First-principles data

Gd3O [P6322]
functional: SevenNet-l3i5 (machine-learned potential)
G_H: 17.45 GPa
Young's modulus (Voigt–Reuss–Hill average): 49.01 GPa
single-crystal elastic constant C11: 99.19 GPa
single-crystal elastic constant C12: 67.86 GPa
single-crystal elastic constant C13: 73.52 GPa
single-crystal elastic constant C33: 165.2 GPa

TiNiAl3 [P3m1]
functional: SevenNet-l3i5 (machine-learned potential)
G_H: 29.88 GPa
Young's modulus (Voigt–Reuss–Hill average): 81.20 GPa
single-crystal elastic constant C11: 135.8 GPa
single-crystal elastic constant C12: 92.82 GPa
single-crystal elastic constant C13: 76.70 GPa
single-crystal elastic constant C33: 109.5 GPa

CaPt2AlSn [P4/nmm]
functional: GGA-PBEsol
remark: doubtful
G_H: 22.77 GPa
Young's modulus (Voigt–Reuss–Hill average): 63.70 GPa
Hill-averaged Poisson ratio: 0.399
polycrystalline longitudinal elastic wave velocity v_l: 3.748 km/s
transverse sound velocity v_t of the polycrystalline aggregate: 1.540 km/s
Debye temperature from elastic constants: 191.4 K

CaGeSeO6 [P312]
functional: SevenNet-l3i5 (machine-learned potential)
G_H: 52.67 GPa
Young's modulus (Voigt–Reuss–Hill average): 136.1 GPa
single-crystal elastic constant C11: 240.2 GPa
single-crystal elastic constant C12: 103.7 GPa
single-crystal elastic constant C13: 52.88 GPa
single-crystal elastic constant C33: 137.7 GPa

Ba2AlNbO6 [Fm-3m]
functional: GGA-PBEsol
G_H: 104.5 GPa
Young's modulus (Voigt–Reuss–Hill average): 261.2 GPa
single-crystal elastic constant C11: 275.7 GPa
single-crystal elastic constant C12: 122.7 GPa
single-crystal elastic constant C44: 128.9 GPa

Sn4C5 [C2/m]
functional: SevenNet-l3i5 (machine-learned potential)
G_H: 40.50 GPa
Young's modulus (Voigt–Reuss–Hill average): 109.2 GPa
Hill-averaged Poisson ratio: 0.348
polycrystalline longitudinal elastic wave velocity v_l: 5.121 km/s
transverse sound velocity v_t of the polycrystalline aggregate: 2.472 km/s
Debye temperature from elastic constants: 336.2 K

Ba2Cu2NiO2Se2 [I4/mmm]
functional: SevenNet-l3i5 (machine-learned potential)
G_H: 29.87 GPa
Young's modulus (Voigt–Reuss–Hill average): 77.73 GPa
single-crystal elastic constant C11: 120.9 GPa
single-crystal elastic constant C12: 35.38 GPa
single-crystal elastic constant C13: 49.88 GPa
single-crystal elastic constant C33: 80.42 GPa

silver indium diselenide [Ama2]
functional: MACE-MPA-0 (machine-learned potential)
G_H: 9.66 GPa
Young's modulus (Voigt–Reuss–Hill average): 26.86 GPa
Hill-averaged Poisson ratio: 0.390
polycrystalline longitudinal elastic wave velocity v_l: 3.142 km/s
transverse sound velocity v_t of the polycrystalline aggregate: 1.335 km/s
Debye temperature from elastic constants: 146.0 K
expt.: AgInSe2 (chalcopyrite, I-42d): Debye temperature 138 K (single crystal); AgInSe2 (tetragonal chalcopyrite, I-42d): longitudinal speed of sound 3.296 km/s (ceramic, ultrasonic resonance interference), transverse speed of sound 1.515 km/s (ceramic, ultrasonic resonance interference)

IrNi5CuAg [Immm]
functional: MACE-MPA-0 (machine-learned potential)
G_H: 81.67 GPa
Young's modulus (Voigt–Reuss–Hill average): 214.4 GPa
Hill-averaged Poisson ratio: 0.313
polycrystalline longitudinal elastic wave velocity v_l: 5.219 km/s
transverse sound velocity v_t of the polycrystalline aggregate: 2.724 km/s
Debye temperature from elastic constants: 392.1 K

In3B2As2Sb3 [Cm]
functional: PET-OMAD-S (machine-learned potential)
G_H: 28.02 GPa
Young's modulus (Voigt–Reuss–Hill average): 72.97 GPa
Hill-averaged Poisson ratio: 0.302
H_V (empirical estimate): 4.231 GPa
polycrystalline longitudinal elastic wave velocity v_l: 4.058 km/s
transverse sound velocity v_t of the polycrystalline aggregate: 2.162 km/s

Mn2IrCo2PtAl2 [P-4m2]
functional: SevenNet-0 (machine-learned potential)
G_H: 31.27 GPa
Young's modulus (Voigt–Reuss–Hill average): 89.04 GPa
single-crystal elastic constant C11: 259.1 GPa
single-crystal elastic constant C12: 135.3 GPa
single-crystal elastic constant C13: 187.7 GPa
single-crystal elastic constant C33: 211.9 GPa

LiNbRuGe [F-43m], on the lattice of LiNbRuSi
functional: GGA-PBEsol
G_H: 92.51 GPa
Young's modulus (Voigt–Reuss–Hill average): 242.3 GPa
single-crystal elastic constant C11: 284.8 GPa
single-crystal elastic constant C12: 176.0 GPa
single-crystal elastic constant C44: 132.1 GPa

Ag2AlGaO4 [R-3m]
functional: r²SCAN
G_H: 55.14 GPa
Young's modulus (Voigt–Reuss–Hill average): 149.0 GPa
single-crystal elastic constant C11: 285.1 GPa
single-crystal elastic constant C12: 93.53 GPa
single-crystal elastic constant C13: 74.82 GPa

Ti2W5 [C2/m]
functional: EAM (force field)
G_H: 117.9 GPa
Young's modulus (Voigt–Reuss–Hill average): 301.4 GPa
Hill-averaged Poisson ratio: 0.278
polycrystalline longitudinal elastic wave velocity v_l: 5.099 km/s
transverse sound velocity v_t of the polycrystalline aggregate: 2.827 km/s
Debye temperature from elastic constants: 369.6 K

C26H8Br2F14N2O4 [P-1]
functional: rVV10
G_H: 4.10 GPa
Young's modulus (Voigt–Reuss–Hill average): 11.24 GPa
Hill-averaged Poisson ratio: 0.370

Fe2Co5 [R-3m]
functional: SevenNet-0 (machine-learned potential)
G_H: 97.24 GPa
Young's modulus (Voigt–Reuss–Hill average): 253.9 GPa
single-crystal elastic constant C11: 367.7 GPa
single-crystal elastic constant C12: 153.3 GPa
single-crystal elastic constant C13: 118.3 GPa
single-crystal elastic constant C33: 444.2 GPa

Ti2NbSb [P4/mmm]
functional: PET-OMat-S (machine-learned potential)
G_H: 55.48 GPa
Young's modulus (Voigt–Reuss–Hill average): 144.9 GPa
single-crystal elastic constant C11: 182.7 GPa
single-crystal elastic constant C12: 103.7 GPa
single-crystal elastic constant C13: 74.92 GPa
single-crystal elastic constant C33: 248.7 GPa

CaPtPdGe2 [I-4m2]
functional: PET-OMat-S (machine-learned potential)
G_H: 18.14 GPa
Young's modulus (Voigt–Reuss–Hill average): 50.93 GPa
single-crystal elastic constant C11: 131.3 GPa
single-crystal elastic constant C12: 43.12 GPa
single-crystal elastic constant C13: 79.77 GPa
single-crystal elastic constant C33: 139.3 GPa

TiNi6Ge6 [P6/mmm]
functional: PET-OMat-S (machine-learned potential)
G_H: 56.80 GPa
Young's modulus (Voigt–Reuss–Hill average): 150.4 GPa
single-crystal elastic constant C11: 190.6 GPa
single-crystal elastic constant C12: 105.5 GPa
single-crystal elastic constant C13: 102.9 GPa
single-crystal elastic constant C33: 306.6 GPa

ZnMg5Se4Te2 [P3m1]
functional: PET-OMat-S (machine-learned potential)
G_H: 14.48 GPa
Young's modulus (Voigt–Reuss–Hill average): 38.84 GPa
single-crystal elastic constant C11: 60.85 GPa
single-crystal elastic constant C12: 32.58 GPa
single-crystal elastic constant C13: 27.59 GPa
single-crystal elastic constant C33: 70.40 GPa

InCoGaF6 [C2]
functional: PET-OMat-S (machine-learned potential)
G_H: 13.64 GPa
Young's modulus (Voigt–Reuss–Hill average): 36.48 GPa
Hill-averaged Poisson ratio: 0.338
polycrystalline longitudinal elastic wave velocity v_l: 3.748 km/s
transverse sound velocity v_t of the polycrystalline aggregate: 1.856 km/s
Debye temperature from elastic constants: 242.8 K

NiAg2Cu5 [Pmmm]
functional: EAM (force field)
remark: doubtful: it relaxed to a cell whose proportions differ from the given one's by over 8%
G_H: 23.96 GPa
Young's modulus (Voigt–Reuss–Hill average): 67.26 GPa
Hill-averaged Poisson ratio: 0.404
polycrystalline longitudinal elastic wave velocity v_l: 4.037 km/s
transverse sound velocity v_t of the polycrystalline aggregate: 1.622 km/s
Debye temperature from elastic constants: 229.7 K

CrZn12 [Im-3], on the lattice of CrAl12
functional: SevenNet-l3i5 (machine-learned potential)
G_H: 8.41 GPa
Young's modulus (Voigt–Reuss–Hill average): 24.02 GPa
single-crystal elastic constant C11: 58.27 GPa
single-crystal elastic constant C12: 54.00 GPa
single-crystal elastic constant C44: 19.01 GPa
Hill-averaged Poisson ratio: 0.428

MgLa2O4 [Cmce]
functional: GGA-PBEsol
G_H: 75.67 GPa
Young's modulus (Voigt–Reuss–Hill average): 190.1 GPa
Hill-averaged Poisson ratio: 0.256
polycrystalline longitudinal elastic wave velocity v_l: 5.991 km/s
transverse sound velocity v_t of the polycrystalline aggregate: 3.431 km/s

silver tetracyanoborate [P-43m]
functional: BLYP
G_H: 4.01 GPa
Young's modulus (Voigt–Reuss–Hill average): 11.58 GPa
single-crystal elastic constant C11: 37.02 GPa
single-crystal elastic constant C12: 32.78 GPa
single-crystal elastic constant C44: 6.14 GPa

LaNiO6Br [P312]
functional: CHGNet 0.3.0 (machine-learned potential)
remark: not the ground state
G_H: 31.81 GPa
Young's modulus (Voigt–Reuss–Hill average): 88.17 GPa
single-crystal elastic constant C11: 184.2 GPa
single-crystal elastic constant C12: 116.9 GPa
single-crystal elastic constant C13: 101.3 GPa
single-crystal elastic constant C33: 158.2 GPa

BaLuMn2O6 [P4/mmm]
functional: MACE-MPA-0 (machine-learned potential)
G_H: 86.55 GPa
Young's modulus (Voigt–Reuss–Hill average): 220.5 GPa
single-crystal elastic constant C11: 274.5 GPa
single-crystal elastic constant C12: 123.3 GPa
single-crystal elastic constant C13: 97.58 GPa
single-crystal elastic constant C33: 279.4 GPa

TaNbO5 [P4/nmm]
functional: r²SCAN
G_H: 48.43 GPa
Young's modulus (Voigt–Reuss–Hill average): 127.9 GPa
single-crystal elastic constant C11: 212.9 GPa
single-crystal elastic constant C12: 106.4 GPa
single-crystal elastic constant C13: 73.97 GPa

TaSiP [P4/nmm]
functional: SevenNet-l3i5 (machine-learned potential)
G_H: 81.18 GPa
Young's modulus (Voigt–Reuss–Hill average): 216.0 GPa
single-crystal elastic constant C11: 245.2 GPa
single-crystal elastic constant C12: 161.4 GPa
single-crystal elastic constant C13: 189.1 GPa
single-crystal elastic constant C33: 434.8 GPa

iron palladium [Pmma]
functional: MACE-MPA-0 (machine-learned potential)
G_H: 47.61 GPa
Young's modulus (Voigt–Reuss–Hill average): 130.1 GPa
Hill-averaged Poisson ratio: 0.366
polycrystalline longitudinal elastic wave velocity v_l: 4.840 km/s
transverse sound velocity v_t of the polycrystalline aggregate: 2.224 km/s
Debye temperature from elastic constants: 309.6 K

TiVO4 [Pmmm]
functional: MACE-MPA-0 (machine-learned potential)
G_H: 78.68 GPa
Young's modulus (Voigt–Reuss–Hill average): 207.6 GPa
highest Γ-point phonon frequency of the simulation cell: 731.2 cm-1
E − E(I41md ordering): -0.745 meV atom⁻¹
Hill-averaged Poisson ratio: 0.320
polycrystalline longitudinal elastic wave velocity v_l: 8.334 km/s

Zr3Co2Sn3 [P-62m]
functional: PET-OMat-S (machine-learned potential)
G_H: 44.53 GPa
Young's modulus (Voigt–Reuss–Hill average): 117.6 GPa
single-crystal elastic constant C11: 159.5 GPa
single-crystal elastic constant C12: 80.00 GPa
single-crystal elastic constant C13: 91.89 GPa
single-crystal elastic constant C33: 137.8 GPa